First-principles data

compound	symmetry	system	theory	remark	result	measured
NiSi2 on Si, type A, doped to 2.5 × 10²⁰ cm⁻³	-	-	our DFT code (PBE)	-	ΦBn 0.315 eV; work per unit area to separate the interface into two free surfaces 2.25 J/m²; Fermi level depth in the slab's bands 0.00 eV; log10 of the n-type specific contact resistivity -9.01 Ω cm²; base-10 logarithm of the contact resistivity to p-type material -8.80 Ω cm²	-
cubic BaPt	#221	-	DFT (r2SCAN)	-	ρ 9.84 g/cm3; cohesive energy 4.64 eV/atom; electronic DOS g(EF) 0.007 per eV per atom	-
tetragonal TiPt2Al7	#139	-	DFT (r2SCAN)	-	ρ 6.29 g/cm3; energy relative to competing phases 2 meV atom⁻¹; cohesive energy 4.87 eV/atom; electronic DOS g(EF) 0.32 per eV per atom	-
orthorhombic Sr2PtH6	#64	element: H, temperature: 600, vacancies: 2	PET-MAD, by classical dynamics	an upper limit	log₁₀ of the hydrogen self-diffusion coefficient (or its upper limit) from molecular dynamics with a universal machine-learning potential at 600 K with 2% of H sites vacant -7.83 cm²/s; base-10 logarithm of the hydrogen ion conductivity (or its upper limit) at 600 K with 2% vacancies on the hydrogen sublattice from molecular dynamics using a universal machine-learning potential -2.63 S/cm	-
h⁺ in In2O3 (corundum) at 0% and −3% strain	-	-	our DFT code (PBEsol+U)	-	EST 0.802 eV; hopping activation energy Ea 0.415 eV; optical detrapping energy 2.11 eV	-
TiN/(AlN)_13/GaN stack with ε = −2.2% and In at channel plane 2	-	-	our DFT code (LDA)	planes in order from the GaN	sheet carrier density ns 28.5 10¹²/cm²; smallest out-of-plane buckling of a nitride atomic layer 0.58 Å; electron gas depth 3.44 Å; subband level spacing ΔE_sub 1.10 eV	-
orthorhombic RbGeI3	#19	-	r2SCAN+rVV10	-	formation enthalpy -0.9 eV/atom	-
trigonal Ni2BeGe2	#164	-	DFT (r2SCAN)	-	atomic volume 12 A^3/atom	-
Σ5(310) boundary in aluminum decorated with calcium and copper	-	-	our DFT code (PBE)	-	EGB -0.565 J/m²; solute segregation energy ΔE_seg -0.847 eV per solute; GB expansion δz 1.68 Å	-
orthorhombic ZrPdAu	#62	O_i defect	DFT (r2SCAN)	-	Eb of one added O atom 2.03 eV; change in cell volume induced by one extra oxygen atom 10.1 Å³; difference in total cell magnetic moment (with minus without one interstitial O atom) 0.00 μB	-
⅔ Br + ⅓ CN on Si(111)	-	-	DFT (PBEsol)	counted from the hydrogen-terminated face	surface stress change -0.299 N/m	-
NaRh2ZnSb	I4/mmm	-	hybrid DFT (HSE06)	-	theoretical energy band gap 0.0 eV	-
tetragonal ZrGeP	#129	-	DFT (r2SCAN)	-	formation enthalpy -0.9 eV/atom	-
rhombohedral TlBO3	#167	-	hybrid DFT (HSE06)	-	theoretical energy band gap 2.3 eV	-
CAN-SiO2 (338 K, 8 bar)	-	-	PBE-D3(BJ)	-	relative energy (quartz form = 0) 10.4 kJ/mol per T	-
CaCl2-type PtO2	-	-	DFT (r2SCAN)	-	B0 237 GPa	PtO2 (Pa-3): bulk modulus 314 GPa
tetragonal Mo2B	-	-	r2SCAN+rVV10	-	magnetization M 0.0 Bohr magnetons per atom	-
Ba2CuNiN2	P-1	-	DFT (r2SCAN)	-	largest atomic magnetic moment 0.41 μB; saturation magnetic polarisation Js 0.03 T; magnitude of the spin polarization at the Fermi level 69 %	-
rhombohedral NbReO6	#146	-	r2SCAN+rVV10	-	magnetization M 0.0 Bohr magnetons per atom	-
Zr2InCBi	R3m	-	DFT (r2SCAN)	-	theoretical energy band gap 0.0 eV	-
monoclinic TiTeSe4	#12	-	optB86b-vdW	-	magnetization M 0.0 Bohr magnetons per atom	-
rhombohedral BaCaTe2	#166	-	hybrid DFT (HSE06)	-	theoretical lowest direct bandgap 2.94 eV	-
PON	I212121	-	DFT (r2SCAN)	-	hole self-trapping energy 0.47 eV; self-trapped hole level depth 1.44 eV	-
omeiite (OsAs2)	#58	-	hybrid DFT (HSE06)	-	theoretical lowest direct bandgap 1.61 eV	-
Ac3In	Pm-3m	-	r2SCAN+rVV10	-	formation enthalpy -0.3 eV/atom	-
Au overlayer formed on Pd(100) at T = 273 K and F = 0.0014 ML s⁻¹	-	-	VASP (PBE)	-	terrace migration barrier 0.601 eV; step-down barrier E_down 0.497 eV; common logarithm of the number of islands per square centimeter 12.72; bare area fraction of the seed at θ = 1 ML 3.16 %; proportion of atoms entering the seed by place exchange 0.0 %	-
cubic-phase GaN containing 10^16.7 Mg atoms/cm³ after growth at 1050 °C with anion share 1	-	-	VASP (PBEsol with hybrid band edges)	-	acceptor ionization energy EA 0.127 eV	-
magnesium-doped CuInSe2 with a dopant concentration of 10^19.9 cm⁻³, grown at 950 °C with anion and copper shares of 0.95 and 1 respectively	-	-	HSE (33% exact exchange) defect energies with mass action	-	log10 of the free hole concentration p in cm⁻³ 19.83; common logarithm of the compensating charge per cubic centimetre 19.35; dopant supersaturation -0.257 eV	-
trigonal Ti2Ag2N	#164	-	a learned potential, on slabs that it relaxed and DFT didn't	-	mean surface energy γ of the equilibrium morphology (slabs relaxed by ML force field, not by DFT) 1.58 J/m²; fractional contribution of the dominant facet family to the Wulff surface area, using MLFF-relaxed rather than DFT-relaxed slabs 31 %; flatness of the equilibrium crystal shape from slabs relaxed with a machine-learning potential rather than DFT 1.44; elongation of the Wulff construction from slabs optimized with a machine learning interatomic potential but not with DFT 1; Wulff particle sphericity Ψ (surface slabs relaxed by a machine-learning force field, not DFT) 0.89	-
PtZn	Pm-3m	-	DFT (r2SCAN)	-	formation enthalpy -0.6 eV/atom	-
tetragonal BaSr3Al8	#99	-	DFT (r2SCAN)	-	magnetization M 0.0 Bohr magnetons per atom	-
Fe3GaAlB3	Cmcm	-	DFT (r2SCAN)	-	ρ 6.29 g/cm3; energy relative to competing phases 64 meV atom⁻¹; cohesive energy 5.07 eV/atom; electronic DOS g(EF) 0.20 per eV per atom	-